beta-wolfram (ε_biax = +1.5% in the (001) plane) was studied in r2SCAN+rVV10, where its average volume per atom equals 16.2 Å³ per atom. In experiments on unstrained W (Pm-3n), the volume is 16.42 Å³/atom (diffraction).
Within DFT-LDA, GeSbSe₃ (R3m) is found to have an average volume per atom of 23.2 Å³ per atom.
Within PET-OMAD-S (machine-learned potential), yttrium diboride (I4/mmm) is found to have an average volume per atom of 15.0 Å³ per atom. As measured, YB2 (P6/mmm) has a volume of 12.12 Å³/atom (diffraction).
Al₂BP₃ (I4̄m2) was studied in DFT-LDA, where its average volume per atom equals 17.1 Å³ per atom.
Within DFT (r2SCAN), NbW3Mo2C3 (P3m1) is found to have an average volume per atom of 12.7 Å³ per atom.
Within hybrid DFT (HSE06), LiLa2RuO6 (P21/c) (remark: not the ground state) is found to have an average volume per atom of 12.3 Å³ per atom. When it is measured, the volume is 12.20 Å³/atom (diffraction).
Within DFT (PBEsol), As₂Cd₂CsRb (P4mm) is found to have an average volume per atom of 29.8 Å³ per atom.
KS₂Sc (R3̄m) was studied in DFT (r2SCAN), where its average volume per atom equals 23.1 Å³ per atom. As measured, it has a volume of 22.76 Å³/atom (292 K, diffraction).
As₂GeTe₄ (R3̄m) (under uniaxial strain of -1.2% in the [11̄00] direction) was studied in DFT-LDA, where its average volume per atom equals 26.5 Å³ per atom.
AuSbSr (P6̄m2) (under uniaxial strain of -0.8% in the [112̄0] direction) was studied in hybrid DFT (HSE06), where its average volume per atom equals 28.3 Å³ per atom. When unstrained AuSbSr (P63/mmc) is measured, the volume is 27.40 Å³/atom (diffraction).
Within hybrid DFT (HSE06), HfTaGe (Fmmm) is found to have an average volume per atom of 17.8 Å³ per atom.
CaSnTe₂ (P1) was studied in optB88-vdW, where its average volume per atom equals 33.6 Å³ per atom.
Au₃F₅HLi₃ (Cm) was studied in DFT (r2SCAN), where its average volume per atom equals 12.0 Å³ per atom.
Within DFT (PBEsol), Au₂BaSn₂ (I4/mmm) is found to have an average volume per atom of 25.7 Å³ per atom. In the lab, Au2BaSn2 (P4/nmm) shows a volume of 25.76 Å³/atom (273 K, diffraction).
AlB₄N₄P (R3m) was studied in hybrid DFT (HSE06), where its average volume per atom equals 7.8 Å³ per atom.
HfRu2Si2 (I4/mmm) was studied in DFT (PBEsol), where its average volume per atom equals 15.2 Å³ per atom.